Simulation summary

Compound  Symmetry  Functional  Volume [Å³ per atom]  experiment
chalcopyrite CdP2Si  -  HSE06+D3  20  -
tetragonal Ag7CuGa8Mg16Te32  I-42m, tetragonal  HSEsol  31  -
orthorhombic BiPr2Sn3  Amm2, orthorhombic  r²SCAN  29  -
monoclinic HfN5Sc5  C2/m, monoclinic  r²SCAN  13  -
tetragonal Al4FeRh3  P4/mmm, tetragonal  r²SCAN  13  -
tetragonal Ag2BInSe4  I-4, tetragonal  r2SCAN+rVV10  23  -
tetragonal BiLu5Pd2  I4/mcm, tetragonal  r²SCAN  24  -
hexagonal Al3C3Lu  P63/mmc, hexagonal  r2SCAN+rVV10  12  -
hexagonal GeSmZn  P63/mmc, hexagonal  r²SCAN  21  -
orthorhombic BaIn2Se2Te2  F222, orthorhombic  r2SCAN+rVV10  34  -
trigonal GeNa2Pt2  P-3m1, trigonal  optB86b-vdW  20  -
rhombohedral NdOPZn  R-3m, rhombohedral  r2SCAN+rVV10  18  -
tetragonal SbTe3  P4/mmm, tetragonal  r2SCAN+rVV10  31  -
tetragonal ordered Ta0.6Nb0.4  I4/mmm, tetragonal  optB86b-vdW  18  -
orthorhombic Au2CuSr3  Pnma, orthorhombic  r²SCAN  29  -
rhombohedral Al31O48Rh  R3, rhombohedral  r²SCAN  9  -
Mg3In2S6  R3  r²SCAN  25  -
orthorhombic AlBNi2O5  Pbam, orthorhombic  r2SCAN+U  9  -
La3Co2Al3  Cmcm  r²SCAN  22  -
orthorhombic MnO5Sr2Ti  Ima2, orthorhombic  r2SCAN+U  14  -
GeAsSe  P2221  r2SCAN+rVV10  26  GeAsSe (Pnna): volume = 24.94 Å³/atom (diffraction)
Sr7Mg16PtO24  Fmm2  PBE0  12  -
tetragonal MoTiZr  P4/nmm, tetragonal  r²SCAN  18  -
orthorhombic BaPdS2  Cmcm, orthorhombic  r²SCAN  26  -